Computed values

trigonal RbGaBiH in No. 156, Te(Bi), 11.1% Te substitution by HSE → calculated maximum bandgap in the neighbourhood of the Fermi energy 0.218 eV, calculated energy gap between occupied and unoccupied states 0.000 eV
trigonal sodium hexafluorozirconate in No. 162, Zr(i) (q = 0), supercell size: 27 atoms by GGA-PBEsol → calculated maximum bandgap in the neighbourhood of the Fermi energy 4.886 eV, calculated energy gap between occupied and unoccupied states 0.278 eV
6H-silicon carbide in No. 186, S(C) (site 1 of 3), 1 in every 24 substituted by PBE0 (remark: doubtful: the cell, or its vacuum, may be too small for this result) → calculated maximum bandgap in the neighbourhood of the Fermi energy 1.473 eV [observed: undoped SiC (6H, P63mc): band gap = 3.0 eV (300 K, indirect)]
RbK2Ag3Sb2 in R-3m by HSE → calculated maximum bandgap in the neighbourhood of the Fermi energy 1.748 eV, calculated energy gap between occupied and unoccupied states 1.748 eV
monoclinic Pb2SeTe in No. 12, V(Se) (q = 0) (site 2 of 2), supercell size: 36 atoms by HSE → calculated maximum bandgap in the neighbourhood of the Fermi energy 0.262 eV, calculated energy gap between occupied and unoccupied states 0.213 eV [observed: undoped PbSe0.5Te0.5 (alloy, Fm-3m): band gap = 0.3 eV (300 K, optical gap)]
monoclinic Sn4S6SeTe in No. 8 by r²SCAN → calculated maximum bandgap in the neighbourhood of the Fermi energy 0.537 eV, calculated energy gap between occupied and unoccupied states 0.537 eV
InGaAl3N5 in Imm2 by DD-PBE0 → calculated maximum bandgap in the neighbourhood of the Fermi energy 3.562 eV, calculated energy gap between occupied and unoccupied states 3.562 eV
Zn6SSe5 in Pmm2, neutral O interstitial, 24-atom cell by vdW-DF3-opt1 → calculated maximum bandgap in the neighbourhood of the Fermi energy 0.989 eV, calculated energy gap between occupied and unoccupied states 0.989 eV